First-principles data

crystal & space group & experiment & functional & rigidity modulus [GPa] & E [GPa] & ν & mass per unit volume [g/cc] & B [GPa] & Ranganathan–Ostoja-Starzewski anisotropy index \\
\hline
Y$_{5}$Mg$_{4}$Zr & P4/mmm, No. 123 & - & DFT-r2SCAN & 26.0 & 65.6 & 0.26 & 3.77 & 45.8 & 2.8 \\
cubic perovskite CsCaF3 & Pm-3m & shear modulus 30.6 GPa (Voigt average of measured elastic constants), bulk modulus 50.9 GPa (from measured elastic constants) & DFT-r2SCAN & 30.7 & 77.6 & 0.26 & 4.14 & 55.0 & 0.34 \\